First-principles data

monoclinic Sc2Zn2AlInO8 (space group Cm) was studied in DFT (PBE) (remark: doubtful: it includes the strain energy of another functional's geometry), where its enthalpy of formation equals -2.3 eV per atom.
A lead-for-indium substitution in a sheet of ordered In0.5Ga0.5Se (1-in-9 replacement) was studied in DFT-LDA (remark: doubtful), where its work function equals 5.0 eV.
Within rSCAN, the (111) surface plane of B32 LiCd (t_film = 7.6 Å) is found to have a work function of 4.2 eV.
Within DFT (PBEsol), a neutral Ga vacancy (site 6 of 6) in Ga6N5As (space group P3m1) (36-atom cell) is found to have an electronic DOS in a window of about ±0.4 eV centered on the Fermi energy of 0.071 states/eV per atom.
Within DFT (PBEsol), monoclinic Na2ZnHfO4 (space group C2/m) is found to have a unit-cell edge length a of 10.91 angstrom, a unit-cell edge length b of 3.138 angstrom, a lattice parameter c of 5.444 angstrom and a β (conventional cell) of 98.75 degrees.
Within PET-OMat-S (machine-learned potential), the (10-10) surface plane of InN (t_film = 6.2 Å) is found to have a surface energy per unit area of 1.1 J m⁻².
A thin film exposing the (001) face of OsSe2 (t ≈ 9 Å, outermost Se atoms replaced with S) was studied in HSE06 hybrid DFT, where its electron affinity (EA) equals 4.5 eV.
Experimentally, WN (phase not stated) has a density of 15.94 g/cm³. Within DFT (PBEsol), hexagonal WN (space group P63mc) is found to have a unit-cell edge length a of 2.887 angstrom, a lattice parameter c of 6.401 angstrom, a ρ of 14.22 g/cm3, an average nearest-neighbor distance of 1.987 angstrom and a minimum nearest-neighbour distance of 1.987 angstrom.
The (100) surface plane of tetragonal In3As2Sb (space group I-4m2) (t_film = 4.4 Å) was studied in SCAN, where its valence band maximum below the vacuum level equals 4.9 eV.
In experiments on MgO (Fm-3m), the ionisation energy is 6.7 eV (MIES). Within HSE06@PBE, the (110) surface plane of MgO (t_film = 6.0 Å) is found to have a valence band maximum below the vacuum level of 6.1 eV.
Within SCAN, a germanium-for-arsenic substitution (site 1 of 2) in hexagonal Pd2As (space group P-62m) (doped with 11.1% germanium) is found to have an electronic DOS in a window of about ±0.4 eV centered on the Fermi energy of 0.472 states/eV per atom.
Measurements on WS2 (R3m) find an ionisation energy of 5.74 eV (film, 1 layer). Within DFT (PBE), a freestanding sheet of 3R-WS2 (1 ML) is found to have a valence band maximum below the vacuum level of 5.7 eV.